Task: estimate the Boltzmann equation in PET-MAD, on a structure that the potential relaxed and DFT didn't result for monoclinic Pb4Cu2O5 (C2/c) (temperature: 300).
Answer: κ_C/(κ_P + κ_C) at 300 K (phonon BTE, ML potential) 9.52 %, four-phonon scattering fraction for heat-carrying phonons at 300 K (BTE, MLIP) 10.8 %, phonon MFP at 50% of cumulative κ_L at 300 K from the Boltzmann transport equation with an MLIP 21.1 nm, BTE-calculated a-axis lattice thermal conductivity κ_L at T = 300 K using a machine learning potential (MLP) 2.93 W/(m·K), lattice thermal conductivity along the b axis at 300 K from the Boltzmann transport equation with a machine-learning potential 1.36 W/(m·K) and c-axis lattice thermal conductivity at 300 K from the Boltzmann transport equation with a machine-learned potential 3.66 W/(m·K)

Q: What does Boltzmann equation in PET-OMAD, on a structure that the potential relaxed and DFT didn't give for orthorhombic CdTe2 (Pbca) (temperature: 300)?
A: The κ_C/(κ_P + κ_C) at 300 K (phonon BTE, ML potential) is 41.21 %, the four-phonon scattering fraction for heat-carrying phonons at 300 K (BTE, MLIP) is 13.7 %, the phonon MFP at 50% of cumulative κ_L at 300 K from the Boltzmann transport equation with an MLIP is 4.6 nm, the BTE-calculated a-axis lattice thermal conductivity κ_L at T = 300 K using a machine learning potential (MLP) is 0.46 W/(m·K), the lattice thermal conductivity along the b axis at 300 K from the Boltzmann transport equation with a machine-learning potential is 0.43 W/(m·K) and the c-axis lattice thermal conductivity at 300 K from the Boltzmann transport equation with a machine-learned potential is 0.47 W/(m·K).

Q: What does Boltzmann equation in PET-MAD, on a structure that the potential relaxed and DFT didn't give for orthorhombic K2B2S5 (Pbcn) (temperature: 300)?
A: The κ_C/(κ_P + κ_C) at 300 K (phonon BTE, ML potential) is 53.13 %, the four-phonon scattering fraction for heat-carrying phonons at 300 K (BTE, MLIP) is 18.4 %, the phonon MFP at 50% of cumulative κ_L at 300 K from the Boltzmann transport equation with an MLIP is 5.1 nm, the BTE-calculated a-axis lattice thermal conductivity κ_L at T = 300 K using a machine learning potential (MLP) is 0.57 W/(m·K), the lattice thermal conductivity along the b axis at 300 K from the Boltzmann transport equation with a machine-learning potential is 0.40 W/(m·K) and the c-axis lattice thermal conductivity at 300 K from the Boltzmann transport equation with a machine-learned potential is 0.38 W/(m·K).

Q: What does Boltzmann equation in PET-MAD, on a structure that the potential relaxed and DFT didn't give for tetragonal Lu2MgFe2H12 (P-4m2) (temperature: 300)?
A: The κ_C/(κ_P + κ_C) at 300 K (phonon BTE, ML potential) is 4.00 %, the four-phonon scattering fraction for heat-carrying phonons at 300 K (BTE, MLIP) is 6.0 %, the phonon MFP at 50% of cumulative κ_L at 300 K from the Boltzmann transport equation with an MLIP is 46.0 nm, the BTE-calculated a-axis lattice thermal conductivity κ_L at T = 300 K using a machine learning potential (MLP) is 6.69 W/(m·K), the lattice thermal conductivity along the b axis at 300 K from the Boltzmann transport equation with a machine-learning potential is 6.69 W/(m·K) and the c-axis lattice thermal conductivity at 300 K from the Boltzmann transport equation with a machine-learned potential is 5.19 W/(m·K).

Q: What does Boltzmann equation in PET-MAD, on a structure that the potential relaxed and DFT didn't give for orthorhombic B2O3 (Pbcn) (temperature: 300)?
A: The κ_C/(κ_P + κ_C) at 300 K (phonon BTE, ML potential) is 0.89 %, the four-phonon scattering fraction for heat-carrying phonons at 300 K (BTE, MLIP) is 3.2 %, the phonon MFP at 50% of cumulative κ_L at 300 K from the Boltzmann transport equation with an MLIP is 138.3 nm, the BTE-calculated a-axis lattice thermal conductivity κ_L at T = 300 K using a machine learning potential (MLP) is 67.07 W/(m·K), the lattice thermal conductivity along the b axis at 300 K from the Boltzmann transport equation with a machine-learning potential is 88.48 W/(m·K) and the c-axis lattice thermal conductivity at 300 K from the Boltzmann transport equation with a machine-learned potential is 80.52 W/(m·K).
Experiment gives B2O3 (amorphous) a thermal conductivity of 0.58 W/(m K) (300 K) and a thermal conductivity of 0.52 W/(m K) (298 K, hot-wire).

Task: estimate the Boltzmann equation in PET-MAD, on a structure that the potential relaxed and DFT didn't result for La2MoO6 (C2/c) (temperature: 300).
Answer: κ_C/(κ_P + κ_C) at 300 K (phonon BTE, ML potential) 38.66 %, four-phonon scattering fraction for heat-carrying phonons at 300 K (BTE, MLIP) 11.4 %, phonon MFP at 50% of cumulative κ_L at 300 K from the Boltzmann transport equation with an MLIP 7.9 nm, BTE-calculated a-axis lattice thermal conductivity κ_L at T = 300 K using a machine learning potential (MLP) 1.28 W/(m·K), lattice thermal conductivity along the b axis at 300 K from the Boltzmann transport equation with a machine-learning potential 1.29 W/(m·K) and c-axis lattice thermal conductivity at 300 K from the Boltzmann transport equation with a machine-learned potential 1.50 W/(m·K)

Task: estimate the Boltzmann equation in PET-MAD, on a structure that the potential relaxed and DFT didn't result for CsRbZrTe3 (P21/c) (temperature: 300).
Answer: κ_C/(κ_P + κ_C) at 300 K (phonon BTE, ML potential) 33.65 %, four-phonon scattering fraction for heat-carrying phonons at 300 K (BTE, MLIP) 11.0 %, phonon MFP at 50% of cumulative κ_L at 300 K from the Boltzmann transport equation with an MLIP 5.4 nm, BTE-calculated a-axis lattice thermal conductivity κ_L at T = 300 K using a machine learning potential (MLP) 0.37 W/(m·K), lattice thermal conductivity along the b axis at 300 K from the Boltzmann transport equation with a machine-learning potential 0.26 W/(m·K) and c-axis lattice thermal conductivity at 300 K from the Boltzmann transport equation with a machine-learned potential 0.72 W/(m·K)

Task: estimate the Boltzmann equation in PET-OMat, on a structure that the potential relaxed and DFT didn't result for cubic GeV2O4 (Fd-3m) (temperature: 300).
Answer: κ_C/(κ_P + κ_C) at 300 K (phonon BTE, ML potential) 2.05 %, four-phonon scattering fraction for heat-carrying phonons at 300 K (BTE, MLIP) 2.4 %, phonon MFP at 50% of cumulative κ_L at 300 K from the Boltzmann transport equation with an MLIP 93.1 nm, BTE-calculated a-axis lattice thermal conductivity κ_L at T = 300 K using a machine learning potential (MLP) 32.70 W/(m·K), lattice thermal conductivity along the b axis at 300 K from the Boltzmann transport equation with a machine-learning potential 32.70 W/(m·K) and c-axis lattice thermal conductivity at 300 K from the Boltzmann transport equation with a machine-learned potential 32.70 W/(m·K)

Task: estimate the Boltzmann equation in PET-MAD, on a structure that the potential relaxed and DFT didn't result for tetragonal MgGeTeO6 (P4_2nm) (temperature: 300).
Answer: κ_C/(κ_P + κ_C) at 300 K (phonon BTE, ML potential) 1.35 %, four-phonon scattering fraction for heat-carrying phonons at 300 K (BTE, MLIP) 3.0 %, phonon MFP at 50% of cumulative κ_L at 300 K from the Boltzmann transport equation with an MLIP 89.8 nm, BTE-calculated a-axis lattice thermal conductivity κ_L at T = 300 K using a machine learning potential (MLP) 22.10 W/(m·K), lattice thermal conductivity along the b axis at 300 K from the Boltzmann transport equation with a machine-learning potential 22.10 W/(m·K) and c-axis lattice thermal conductivity at 300 K from the Boltzmann transport equation with a machine-learned potential 26.31 W/(m·K)

Q: What does Boltzmann equation in PET-MAD, on a structure that the potential relaxed and DFT didn't give for cubic Fe2VAl (Fm-3m) (temperature: 300)?
A: The κ_C/(κ_P + κ_C) at 300 K (phonon BTE, ML potential) is 0.00 %, the four-phonon scattering fraction for heat-carrying phonons at 300 K (BTE, MLIP) is 9.0 %, the phonon MFP at 50% of cumulative κ_L at 300 K from the Boltzmann transport equation with an MLIP is 54.5 nm, the BTE-calculated a-axis lattice thermal conductivity κ_L at T = 300 K using a machine learning potential (MLP) is 77.75 W/(m·K), the lattice thermal conductivity along the b axis at 300 K from the Boltzmann transport equation with a machine-learning potential is 77.75 W/(m·K) and the c-axis lattice thermal conductivity at 300 K from the Boltzmann transport equation with a machine-learned potential is 77.75 W/(m·K).
Experimentally, it has a thermal conductivity of 26 W/(m K) (polycrystal, 300 K, less the electrons' part, laser flash and 3-omega).

Task: estimate the Boltzmann equation in PET-MAD, on a structure that the potential relaxed and DFT didn't result for trigonal NaAlSiC2 (P3m1) (temperature: 300).
Answer: κ_C/(κ_P + κ_C) at 300 K (phonon BTE, ML potential) 1.00 %, four-phonon scattering fraction for heat-carrying phonons at 300 K (BTE, MLIP) 8.0 %, phonon MFP at 50% of cumulative κ_L at 300 K from the Boltzmann transport equation with an MLIP 31.5 nm, BTE-calculated a-axis lattice thermal conductivity κ_L at T = 300 K using a machine learning potential (MLP) 31.19 W/(m·K), lattice thermal conductivity along the b axis at 300 K from the Boltzmann transport equation with a machine-learning potential 31.19 W/(m·K) and c-axis lattice thermal conductivity at 300 K from the Boltzmann transport equation with a machine-learned potential 5.46 W/(m·K)

Task: estimate the Boltzmann equation in PET-MAD, on a structure that the potential relaxed and DFT didn't result for cubic NaScS2 (Fd-3m) (temperature: 300).
Answer: κ_C/(κ_P + κ_C) at 300 K (phonon BTE, ML potential) 8.07 %, four-phonon scattering fraction for heat-carrying phonons at 300 K (BTE, MLIP) 8.3 %, phonon MFP at 50% of cumulative κ_L at 300 K from the Boltzmann transport equation with an MLIP 20.1 nm, BTE-calculated a-axis lattice thermal conductivity κ_L at T = 300 K using a machine learning potential (MLP) 5.31 W/(m·K), lattice thermal conductivity along the b axis at 300 K from the Boltzmann transport equation with a machine-learning potential 5.31 W/(m·K) and c-axis lattice thermal conductivity at 300 K from the Boltzmann transport equation with a machine-learned potential 5.31 W/(m·K)

Q: What does Boltzmann equation in PET-MAD, on a structure that the potential relaxed and DFT didn't give for La2MgSiO6 (R-3) (temperature: 300, grain: 20)?
A: The κ_C/(κ_P + κ_C) at 300 K (phonon BTE, ML potential) is 7.92 %, the four-phonon scattering fraction for heat-carrying phonons at 300 K (BTE, MLIP) is 8.2 %, the phonon MFP at 50% of cumulative κ_L at 300 K from the Boltzmann transport equation with an MLIP is 5.9 nm, the BTE-calculated a-axis lattice thermal conductivity κ_L at T = 300 K using a machine learning potential (MLP) is 5.41 W/(m·K), the lattice thermal conductivity along the b axis at 300 K from the Boltzmann transport equation with a machine-learning potential is 5.41 W/(m·K) and the c-axis lattice thermal conductivity at 300 K from the Boltzmann transport equation with a machine-learned potential is 6.42 W/(m·K).

Task: estimate the Boltzmann equation in PET-MAD, on a structure that the potential relaxed and DFT didn't result for MgCdZnAs2 (I41/acd) (temperature: 300).
Answer: κ_C/(κ_P + κ_C) at 300 K (phonon BTE, ML potential) 48.28 %, four-phonon scattering fraction for heat-carrying phonons at 300 K (BTE, MLIP) 11.7 %, phonon MFP at 50% of cumulative κ_L at 300 K from the Boltzmann transport equation with an MLIP 26.2 nm, BTE-calculated a-axis lattice thermal conductivity κ_L at T = 300 K using a machine learning potential (MLP) 0.64 W/(m·K), lattice thermal conductivity along the b axis at 300 K from the Boltzmann transport equation with a machine-learning potential 0.64 W/(m·K) and c-axis lattice thermal conductivity at 300 K from the Boltzmann transport equation with a machine-learned potential 0.57 W/(m·K)

Q: What does Boltzmann equation in PET-MAD, on a structure that the potential relaxed and DFT didn't give for orthorhombic Cs4NbInP4 (P2_12_12) (temperature: 300)?
A: The κ_C/(κ_P + κ_C) at 300 K (phonon BTE, ML potential) is 20.61 %, the four-phonon scattering fraction for heat-carrying phonons at 300 K (BTE, MLIP) is 10.7 %, the phonon MFP at 50% of cumulative κ_L at 300 K from the Boltzmann transport equation with an MLIP is 4.2 nm, the BTE-calculated a-axis lattice thermal conductivity κ_L at T = 300 K using a machine learning potential (MLP) is 0.38 W/(m·K), the lattice thermal conductivity along the b axis at 300 K from the Boltzmann transport equation with a machine-learning potential is 0.27 W/(m·K) and the c-axis lattice thermal conductivity at 300 K from the Boltzmann transport equation with a machine-learned potential is 1.05 W/(m·K).

Task: estimate the Boltzmann equation in PET-MAD, on a structure that the potential relaxed and DFT didn't result for zinc-blende CdS (F-43m) (temperature: 300).
Answer: κ_C/(κ_P + κ_C) at 300 K (phonon BTE, ML potential) 1.32 %, four-phonon scattering fraction for heat-carrying phonons at 300 K (BTE, MLIP) 42.2 %, phonon MFP at 50% of cumulative κ_L at 300 K from the Boltzmann transport equation with an MLIP 153.3 nm, BTE-calculated a-axis lattice thermal conductivity κ_L at T = 300 K using a machine learning potential (MLP) 13.81 W/(m·K), lattice thermal conductivity along the b axis at 300 K from the Boltzmann transport equation with a machine-learning potential 13.81 W/(m·K) and c-axis lattice thermal conductivity at 300 K from the Boltzmann transport equation with a machine-learned potential 13.81 W/(m·K)
When CdS (P63mc) is measured, the thermal conductivity is 20 W/(m K) (along c, 300 K). When CdS (greenockite, P63mc) is measured, the thermal conductivity is 14 W/(m K) (in the basal plane).

Task: estimate the Boltzmann equation in PET-MAD, on a structure that the potential relaxed and DFT didn't result for rhombohedral La2MgO2S2 (R-3m) (temperature: 300).
Answer: κ_C/(κ_P + κ_C) at 300 K (phonon BTE, ML potential) 3.69 %, four-phonon scattering fraction for heat-carrying phonons at 300 K (BTE, MLIP) 8.0 %, phonon MFP at 50% of cumulative κ_L at 300 K from the Boltzmann transport equation with an MLIP 14.0 nm, BTE-calculated a-axis lattice thermal conductivity κ_L at T = 300 K using a machine learning potential (MLP) 5.70 W/(m·K), lattice thermal conductivity along the b axis at 300 K from the Boltzmann transport equation with a machine-learning potential 5.70 W/(m·K) and c-axis lattice thermal conductivity at 300 K from the Boltzmann transport equation with a machine-learned potential 2.37 W/(m·K)

Task: estimate the Boltzmann equation in PET-MAD, on a structure that the potential relaxed and DFT didn't result for tetragonal Al4GeO8 (P-4m2) (temperature: 300).
Answer: κ_C/(κ_P + κ_C) at 300 K (phonon BTE, ML potential) 1.16 %, four-phonon scattering fraction for heat-carrying phonons at 300 K (BTE, MLIP) 1.8 %, phonon MFP at 50% of cumulative κ_L at 300 K from the Boltzmann transport equation with an MLIP 94.8 nm, BTE-calculated a-axis lattice thermal conductivity κ_L at T = 300 K using a machine learning potential (MLP) 30.89 W/(m·K), lattice thermal conductivity along the b axis at 300 K from the Boltzmann transport equation with a machine-learning potential 30.89 W/(m·K) and c-axis lattice thermal conductivity at 300 K from the Boltzmann transport equation with a machine-learned potential 27.28 W/(m·K)

Task: estimate the Boltzmann equation in PET-MAD, on a structure that the potential relaxed and DFT didn't result for CsAlSi16 (Fd-3m) (temperature: 300).
Answer: κ_C/(κ_P + κ_C) at 300 K (phonon BTE, ML potential) 3.15 %, four-phonon scattering fraction for heat-carrying phonons at 300 K (BTE, MLIP) 7.4 %, phonon MFP at 50% of cumulative κ_L at 300 K from the Boltzmann transport equation with an MLIP 56.0 nm, BTE-calculated a-axis lattice thermal conductivity κ_L at T = 300 K using a machine learning potential (MLP) 9.86 W/(m·K), lattice thermal conductivity along the b axis at 300 K from the Boltzmann transport equation with a machine-learning potential 9.86 W/(m·K) and c-axis lattice thermal conductivity at 300 K from the Boltzmann transport equation with a machine-learned potential 9.86 W/(m·K)

Task: estimate the Boltzmann equation in PET-MAD, on a structure that the potential relaxed and DFT didn't result for orthorhombic Pb2Sb2O7 (Ima2) (temperature: 300).
Answer: κ_C/(κ_P + κ_C) at 300 K (phonon BTE, ML potential) 36.98 %, four-phonon scattering fraction for heat-carrying phonons at 300 K (BTE, MLIP) 12.8 %, phonon MFP at 50% of cumulative κ_L at 300 K from the Boltzmann transport equation with an MLIP 1.9 nm, BTE-calculated a-axis lattice thermal conductivity κ_L at T = 300 K using a machine learning potential (MLP) 1.55 W/(m·K), lattice thermal conductivity along the b axis at 300 K from the Boltzmann transport equation with a machine-learning potential 1.49 W/(m·K) and c-axis lattice thermal conductivity at 300 K from the Boltzmann transport equation with a machine-learned potential 1.41 W/(m·K)

Task: estimate the Boltzmann equation in PET-MAD, on a structure that the potential relaxed and DFT didn't result for InGa5N6 (P31m) (temperature: 300).
Answer: κ_C/(κ_P + κ_C) at 300 K (phonon BTE, ML potential) 0.25 %, four-phonon scattering fraction for heat-carrying phonons at 300 K (BTE, MLIP) 3.9 %, phonon MFP at 50% of cumulative κ_L at 300 K from the Boltzmann transport equation with an MLIP 316.5 nm, BTE-calculated a-axis lattice thermal conductivity κ_L at T = 300 K using a machine learning potential (MLP) 80.22 W/(m·K), lattice thermal conductivity along the b axis at 300 K from the Boltzmann transport equation with a machine-learning potential 80.22 W/(m·K) and c-axis lattice thermal conductivity at 300 K from the Boltzmann transport equation with a machine-learned potential 89.16 W/(m·K)

Task: estimate the Boltzmann equation in PET-MAD, on a structure that the potential relaxed and DFT didn't result for tetragonal Cu2ZnGeS4 (I-4) (temperature: 300).
Answer: κ_C/(κ_P + κ_C) at 300 K (phonon BTE, ML potential) 2.40 %, four-phonon scattering fraction for heat-carrying phonons at 300 K (BTE, MLIP) 13.9 %, phonon MFP at 50% of cumulative κ_L at 300 K from the Boltzmann transport equation with an MLIP 140.8 nm, BTE-calculated a-axis lattice thermal conductivity κ_L at T = 300 K using a machine learning potential (MLP) 6.44 W/(m·K), lattice thermal conductivity along the b axis at 300 K from the Boltzmann transport equation with a machine-learning potential 6.44 W/(m·K) and c-axis lattice thermal conductivity at 300 K from the Boltzmann transport equation with a machine-learned potential 6.46 W/(m·K)

Q: What does Boltzmann equation in PET-MAD, on a structure that the potential relaxed and DFT didn't give for LiSiS (P-3m1) (temperature: 300)?
A: The κ_C/(κ_P + κ_C) at 300 K (phonon BTE, ML potential) is 1.28 %, the four-phonon scattering fraction for heat-carrying phonons at 300 K (BTE, MLIP) is 24.2 %, the phonon MFP at 50% of cumulative κ_L at 300 K from the Boltzmann transport equation with an MLIP is 21.1 nm, the BTE-calculated a-axis lattice thermal conductivity κ_L at T = 300 K using a machine learning potential (MLP) is 15.72 W/(m·K), the lattice thermal conductivity along the b axis at 300 K from the Boltzmann transport equation with a machine-learning potential is 15.72 W/(m·K) and the c-axis lattice thermal conductivity at 300 K from the Boltzmann transport equation with a machine-learned potential is 4.64 W/(m·K).

Task: estimate the Boltzmann equation in PET-MAD, on a structure that the potential relaxed and DFT didn't result for RhVO4 (Cmcm) (temperature: 300, grain: 50).
Answer: κ_C/(κ_P + κ_C) at 300 K (phonon BTE, ML potential) 0.63 %, four-phonon scattering fraction for heat-carrying phonons at 300 K (BTE, MLIP) 4.6 %, phonon MFP at 50% of cumulative κ_L at 300 K from the Boltzmann transport equation with an MLIP 101.1 nm, BTE-calculated a-axis lattice thermal conductivity κ_L at T = 300 K using a machine learning potential (MLP) 24.30 W/(m·K), lattice thermal conductivity along the b axis at 300 K from the Boltzmann transport equation with a machine-learning potential 22.46 W/(m·K) and c-axis lattice thermal conductivity at 300 K from the Boltzmann transport equation with a machine-learned potential 33.56 W/(m·K)